α-Zr (P63/mmc, hexagonal) (at 2 GPa) was studied in DFT (LDA) (remark: doubtful), where its average electron speed at the Fermi level equals 3.580 10⁵ m/s.
GdCu5In intermetallic (Pnma, orthorhombic) was studied in PBE+U, where its net magnetic moment μ equals 1.05 Bohr magnetons per atom.
Ti2HfCN2 (C2/c) was studied in BLYP, where its density of states N(E) averaged over approximately EF ± 0.4 eV equals 0.339 states/eV per atom.
Within DFT-r2SCAN, lithium lanthanum vanadium oxide (LiLaV2O7) (I-4m2, tetragonal) (uniaxial strain ∥ [110]: +1%) is found to have a calculated energy band gap of 0.59 eV.
magnesium iron chromium oxide (MgFeCr4O8) (Imm2, orthorhombic) (uniaxial strain ∥ [100]: +1.5%) was studied in DFT-PBE, where its average volume per atom equals 10.6 Å³/atom.
Within LDA (VWN), orthorhombic GePt (uniaxial strain ∥ [010]: +2%) is found to have a density of states N(E) averaged over approximately EF ± 0.2 eV of 0.291 states/eV per atom.
SnHfO3 (Pm-3m) (at 6 GPa) was studied in DFT-PBEsol, where its a-axis lattice constant equals 4.052 Å, its calculated density equals 8.614 g/cm3, its mean nearest-neighbour (NN) spacing equals 2.194 Å, its minimum first-shell distance around Hf equals 2.026 Å, its distance from Hf to its farthest first-shell neighbor equals 2.026 Å and its volume strain εV equals -3.036 %.
Within PET-OMAD-S (machine-learned potential), O4SiTi (P-3m1, trigonal) is found to have an average volume per atom of 20.2 Å³/atom.
Within DFT-PBEsol, barium strontium titanium oxide (BaSrTi2O6) (P4/mmm, tetragonal) (P4/mmm ordering, 33% unlike pairs) is found to have an average volume per atom of 12.2 Å³/atom.
Within DFT-PBEsol, hexagonal diamond Si is found to have an a-axis lattice constant of 3.827 Å, a lattice parameter c of 6.324 Å, a calculated density of 2.325 g/cm3 and a mean nearest-neighbour (NN) spacing of 2.349 Å. As measured, it has a = 3.8, c = 6.28 Å (δ, hP4, metastable, decompressed from β-Si). As measured, Si (cubic, Fd-3m) has a density of 2.33 g/cm³ (298 K).
Within SevenNet-l3i5 (machine-learned potential), C8HfSi7 (P3m1, trigonal) is found to have a lowest optical-branch frequency at the BZ center (negative for an imaginary mode) of 44.15 cm-1.
GePt2Si (Pmc21, orthorhombic) was studied in DFT-PBE, where its density of states N(E) averaged over approximately EF ± 0.2 eV equals 0.233 states/eV per atom.
rubidium tin sulfide (Rb4SnS4) (P-43m, cubic) (lattice fixed to that of Cs4SnS4) was studied in DFT-PBEsol, where its bulk elastic modulus equals 6 GPa.
Within DFT-PBE, Pb2Bi intermetallic (P6/mmm, hexagonal) (remark: doubtful) is found to have a density of states N(E) averaged over approximately EF ± 0.2 eV of 0.713 states/eV per atom and an average electron speed at the Fermi level of 9.002 10⁵ m/s.
Ru2PtIrSi4 (Pm) was studied in PW91, where its density of states N(E) averaged over approximately EF ± 0.2 eV equals 0.267 states/eV per atom.
Within DFT-PBE, PbCdTe2 (P3m1) is found to have an average electron effective mass of 0.33 m_e.
Within DFT (LDA), CsRb3I2Br2 (I4/mmm) is found to have a lowest optical-branch frequency at the BZ center (negative for an imaginary mode) of 20.66 cm-1.
alpha-AlF3 (R-3c) was studied in DFT (LDA) (remark: doubtful: it relaxed to a cell whose proportions differ from the given one's by over 8%), where its average volume per atom equals 9.7 Å³/atom. As measured, AlF3 (R-3c) has a volume of 10.90 Å³/atom (diffraction).
Within optB88-vdW, indium gallium oxide (InGaO3) (R32, rhombohedral) (remark: doubtful) is found to have a directional harmonic mean hole mass ⟨1/mh*⟩⁻¹ of 2.623 m_e.
B2NSb (P3m1, trigonal) (-1% equibiaxial strain in (0001)) was studied in DFT-r2SCAN, where its DOS at EF equals 0.203 states/eV per atom.
Within DFT-PBEsol, magnesium zinc oxide (Mg3ZnO4) (Pm-3m, cubic) is found to have an energy relative to the Cmmm phase of -1.86 meV atom⁻¹.
BInP2 (P-4m2, tetragonal) was studied in PET-OMat-S (machine-learned potential) (remark: without LO-TO splitting), where its highest-frequency Γ mode without LO–TO splitting equals 619 cm-1.
Within DFT (LDA), hafnium tantalum silicide (HfTa3Si4) (Pmma, orthorhombic) (at 6 GPa) is found to have a density of states N(E) averaged over approximately EF ± 0.4 eV of 0.408 states/eV per atom.
Ge3N8Si3 (R3, rhombohedral) (+2.25% equibiaxial strain in (0001)) was studied in DFT-PBE, where its average volume per atom equals 11.0 Å³/atom.
Within rev-vdW-DF2, GeMgO2 (P4mm, tetragonal) is found to have a calculated density of 3.493 g/cm3, a mean nearest-neighbour (NN) spacing of 2.037 Å, an a-axis lattice constant of 3.871 Å, a lattice parameter c of 12.27 Å and an average Ge-site bond length (4 nearest neighbors) of 2.148 Å.
Within DFT (LDA), Fe3Co2Ni intermetallic (P-3m1, trigonal) is found to have a density of states N(E) averaged over approximately EF ± 0.2 eV of 1.242 states/eV per atom, a spin polarisation near the Fermi level of -75.37 % and a largest atomic spin magnetic moment of 2.515 Bohr magnetons.
Within DFT-PBE, aluminum gallium phosphide (AlGa3P4) (P-43m, cubic) (+2.4% biaxial strain parallel to (001), zero out-of-plane strain) is found to have an average electron effective mass of 0.11 m_e.
calcium tantalum oxide (CaTa2O6) (P42/mnm, tetragonal) was studied in DFT-PBE, where its directional harmonic mean hole mass ⟨1/mh*⟩⁻¹ equals 2.365 m_e.
Within DFT-r2SCAN, Sc2GaAlS6 (Cm) is found to have an E_form of -1.51 eV per atom.
Nd2CuO4 (I4/mmm) (+3% uniaxial strain along [100]) was studied in PET-OMat-S (machine-learned potential), where its average volume per atom equals 14.0 Å³/atom. In the lab, unstrained Nd2CuO4 (I4/mmm) shows a volume of 13.57 Å³/atom (293 K, diffraction).
yttrium scandium indium nitride (YSc6InN8) (C2/m, monoclinic) was studied in DFT-PBE, where its average volume per atom equals 12.1 Å³/atom.
cobalt telluride (CoTe) (P63/mmc, hexagonal) was studied in DFT-PBEsol, where its density of states N(E) averaged over approximately EF ± 0.2 eV equals 0.891 states/eV per atom and its average electron speed at the Fermi level equals 3.449 10⁵ m/s.